First-principles data

PbHgSeTe (P2/m) / r²SCAN / volume: 29.4 Å³ per atom
NbWSi2C4 (P3m1) / PET-OMAD-S (machine-learned potential) / volume: 11.8 Å³ per atom
TiNi4S4 (I-42m) / GGA-PBEsol / volume: 15.1 Å³ per atom
Ca6HfS8 (Fm-3m), under uniaxial strain of +3% in the [111] direction / r²SCAN / volume: 24.5 Å³ per atom
Mg3Cu2O5 (Immm) / SevenNet-l3i5 (machine-learned potential) / volume: 10.2 Å³ per atom
Y2AgCd (P4/mmm), under biaxial strain of +2.4% in the (001) plane / GGA-PBEsol / volume: 24.4 Å³ per atom
TaPd7 (I4/mmm), under biaxial strain of +3% in the (110) plane / r²SCAN / volume: 15.7 Å³ per atom
SrAg4 (I4/mmm), under biaxial strain of +0.8% in the (100) plane / r²SCAN / volume: 23.3 Å³ per atom
Mn4ZnGaC2 (P-6m2) / MACE-MPA-0 (machine-learned potential) / volume: 11.0 Å³ per atom
Co2NiCuAl4 (Pmm2) / GGA-PBEsol / volume: 11.7 Å³ per atom
MgZnHfO4 (Imma) / GGA-PBEsol / volume: 11.6 Å³ per atom
NiWO4 (P2/c) / vdW-DF2 / volume: 11.5 Å³ per atom [measured: volume 10.65 Å³/atom (diffraction)]
L12 Ni3Ge (Pm-3m) / HSE / volume: 11.0 Å³ per atom
Fe3Co4Pd (Pm), +0.75% biaxial strain in the (001) plane / PET-OMat-S (machine-learned potential) / volume: 12.0 Å³ per atom
La2Pd4Al3Si (P-4m2), under biaxial strain of +0.8% in the (100) plane / rMS-RPBEl / volume: 19.5 Å³ per atom
Cd6TeSe5 (P1) / PET-OMat-S (machine-learned potential) / volume: 27.4 Å³ per atom